Simulation summary

| compound | symmetry | case | method | remark | result | experiment |
|---|---|---|---|---|---|---|
| RbFeS2 | Immm | nickel incorporated on the iron sublattice (Ni_Fe), site fraction 1/8 | DSH | doubtful | theoretical maximum gap around the Fermi energy 1.996 eV | - |
| Y5Bi4Se (100) | I4/m | slab thickness = 9.7 Å | GGA-PBEsol | - | electron work function 3.66 eV | - |
| Sr2Ag3AlSn4 | C222 | potassium incorporated on the strontium sublattice (K_Sr), site fraction 1/6 | SOGGA | - | D(E) averaged from about 0.4 eV below to about 0.4 eV above EF 0.284 states/eV per atom | - |
| K2SrSnCl6 | R3 | neutral strontium antisite on the potassium site (Sr_K) (site 1 of 2), 30-atom supercell | HSE | - | theoretical maximum gap around the Fermi energy 2.156 eV; theoretical electronic gap between occupied and empty levels 1.994 eV; total spin magnetic moment of the cell 1 Bohr magnetons; maximum local spin moment 0.391 Bohr magnetons | - |
| Nb6Mo5Pt | C2/m | neutral niobium antisite on the molybdenum site (Nb_Mo) (site 3 of 3), 24-atom supercell | GGA-PBEsol | - | D(E) averaged from about 0.4 eV below to about 0.4 eV above EF 0.617 states/eV per atom | - |
| Ca3BSbO3 | P6_3/mmc | aluminum incorporated on the boron sublattice (Al_B), site fraction 1/6 | r²SCAN | - | theoretical maximum gap around the Fermi energy 2.462 eV; theoretical electronic gap between occupied and empty levels 2.462 eV | - |
| La3Pd6Zn2Al (10-10) | P-3m1 | slab thickness = 14.7 Å | GGA-PBEsol | - | electron work function 4.01 eV | - |
| Cd6Hg2PS7 | Imm2 | two widely spaced dopants | GGA-PBEsol | doubtful | E_int of the pair (< 0 for attraction) -0.505 eV | - |
| TiV5Pd3 | Fmm2 | - | HSE | - | theoretical band gap Eg 0.00 eV | - |
| Sc2NO (001) | C2/c | slab thickness = 11.1 Å | BEEF-vdW | - | electron work function 2.40 eV | - |
| ScPd2Cu (100) | I4/mmm | slab thickness = 10.1 Å | DFT-LDA | doubtful: it includes the strain energy of another functional's geometry | surface formation energy 1.97 J m-2 | - |
| benitoite-type BaSi4O9 | - | beryllium incorporated on the silicon sublattice (Be_Si) (4-fold site), site fraction 1/8 | GGA-PBEsol | - | substitution energy E_sub 5.31 eV | - |
| AgBSe2 | - | neutral Ag vacancy in a sheet, 32-atom cell | GGA-PBEsol | - | electron work function 5.61 eV | - |
| Ga2BN3 | Amm2 | - | PET-MAD-S 1.6 (machine-learned potential) | doubtful: it includes the strain energy of another functional's geometry | ΔEf -0.59 eV/atom | - |
| LaYFe2CGe2 (010) | Cm | slab thickness = 8.0 Å | HSEsol | - | D(E) averaged from about 0.2 eV below to about 0.2 eV above EF 0.281 states/eV per atom; spin polarization near the Fermi level 32.50 %; maximum local spin moment 2.272 Bohr magnetons | - |
| Ca2HgSn (110) | Fm-3m | slab thickness = 16.0 Å | r²SCAN | - | valence band maximum below the vacuum level 3.22 eV | - |
| NaSrBi | P-62m | - | GGA-PBEsol | - | minimum optical phonon frequency ω_min at the Γ point (imaginary modes negative) 56.87 cm⁻¹ | - |
| K2Hg2AsSb | P3m1 | - | PET-OMat-S (machine-learned potential) | without LO-TO splitting | highest Γ-point phonon frequency 146 cm⁻¹ | - |
| MoIr2Co (100) | I4/mmm | slab thickness = 7.6 Å | HSE | doubtful | electron work function 4.85 eV | - |
| Co3Pt | I4/mmm | neutral Pt vacancy, 32-atom cell | r²SCAN | - | average nearest-neighbor outward relaxation at the defect site -0.090 Å; displacement d_max of the most displaced host atom 0.102 Å | - |
| LaCu2Al3 | P6/mmm | neutral Al-on-Cu antisite, 72-atom cell, from the pure elements | SevenNet-0 (machine-learned potential) | - | energy of formation 0.20 eV | - |
| K6CuSi2O8 | P-1 | F substituting for O (site 4 of 4), 1 in 16 | vdW-DF-C09 | doubtful: it includes the strain energy of another functional's geometry | substitution energy E_sub -0.59 eV | - |
| LaCuO3 | Ama2 | - | HSE | - | V/N 13.8 Å3/atom | LaCuO3 (P4/mmm): volume = 11.59 Å³/atom (diffraction) |
| FeNiZn2 (110) | P4/mmm | slab thickness = 5.5 Å | PBEsol+DMFT | - | max. long-lived d moment (PM state) 2.264 Bohr magnetons; largest equal-time local magnetic moment of any d shell 2.507 Bohr magnetons | - |